compound	space group	case	expt.	theory	remark	result
Cu$_{2}$CoPtAl$_{4}$	No. 65	-	-	MACE-MPA-0 (machine-learned potential)	doubtful: it relaxed to a cell whose proportions differ from the given one's by over 8%	incompressibility 156 GPa
ZnO	-	+0.5% [11-20] uniaxial strain	ZnO (P63mc): highest zone-centre phonon 552 cm⁻¹ (the silent B1 mode, at 10 K, by inelastic neutron scattering, on a single crystal)	PET-MAD-S 1.6 (machine-learned potential)	without LO-TO splitting	maximum zone-center phonon frequency (no LO-TO splitting) 543 cm⁻¹
GaSbSe$_{3}$	-	freestanding sheet	-	PBEsol	-	nearest-neighbor distance averaged over all atoms 2.638 Å; out-of-plane distance between the outermost atoms 6.595 Å; lattice parameter a 3.795 Å; b-axis length 6.725 Å; mean distance d$_{avg}$ of the 6 nearest atoms from the Ga site 2.687 Å
NaLiFe$_{2}$F$_{6}$	No. 38	spin polarisation off	-	PBEsol	-	lattice parameter a 7.102 Å; b-axis length 2.969 Å; unit-cell edge length c 9.454 Å; theoretical density 4.259 g/cm^3; nearest-neighbor distance averaged over all atoms 1.984 Å
TiWO5	I4mm	-	-	PBE	-	theoretical density 4.160 g/cm^3; nearest-neighbor distance averaged over all atoms 1.861 Å; lattice parameter a 5.176 Å; unit-cell edge length c 9.290 Å; mean distance d$_{avg}$ of the 5 nearest atoms from the Ti site 1.899 Å
BePdF6	R-3	-3.6% biaxial strain in the (0001) plane, other dimensions held	-	HSE06@PBE	-	calculated VBM–CBM gap 3.79 eV
10H-ZnS	-	-1.6% equibiaxial strain in (10-10)	unstrained ZnS (zincblende, F-43m): band gap 3.54 eV (300 K, direct)	LDA	-	calculated VBM–CBM gap 1.98 eV
Al3P2As	Imm2	+2.4% biaxial strain in the (001) plane	-	PET-MAD-S 1.6 (machine-learned potential)	-	E$_{strain}$ 8.557 meV per atom; average in-plane normal stress (+ tensile, − compressive) 2.629 GPa
MgZnO$_{2}$	No. 8	ordered Cm structure with 44% unlike-atom pairs	Mg0.5Zn0.5O (alloy): band gap 4.5 eV (film)	PBE	-	calculated VBM–CBM gap 1.78 eV
Hg$_{4}$Zn$_{2}$Se$_{3}$Te$_{3}$	No. 6	+2% equibiaxial strain in (100)	-	PBEsol	-	atomic volume 29.9 Å3/atom
BiVO4	Cmmm	-	-	PET-OMat-S (machine-learned potential)	-	minimum optical phonon frequency ω$_{min}$ at the Γ point (imaginary modes negative) -339.0 cm⁻¹
Ge3Si	Pmn21	+0.75% uniaxial strain along [001]	-	PBEsol	-	atomic volume 22.2 Å3/atom
TaZrC$_{2}$	No. 123	-	-	MACE-MPA-0 (machine-learned potential)	-	atomic volume 12.1 Å3/atom
Ag$_{3}$Au$_{3}$Sn$_{2}$	No. 166	-	-	LDA (VWN)	-	DOS within ~0.2 eV of E$_{F}$ 0.250 states/eV per atom
ScSn$_{2}$BiO$_{6}$	No. 44	-	-	PET-OMat-S+D3(BJ) (machine-learned potential)	-	atomic volume 15.0 Å3/atom
B20 CoSi	P213	+1% biaxial strain in the (001) plane, other dimensions held	unstrained CoSi (B20 cubic, P213): highest zone-centre phonon 423.4 cm⁻¹ (single crystal, 40 K, inelastic neutron scattering)	GFN1-xTB (tight binding)	without LO-TO splitting	maximum zone-center phonon frequency (no LO-TO splitting) 394 cm⁻¹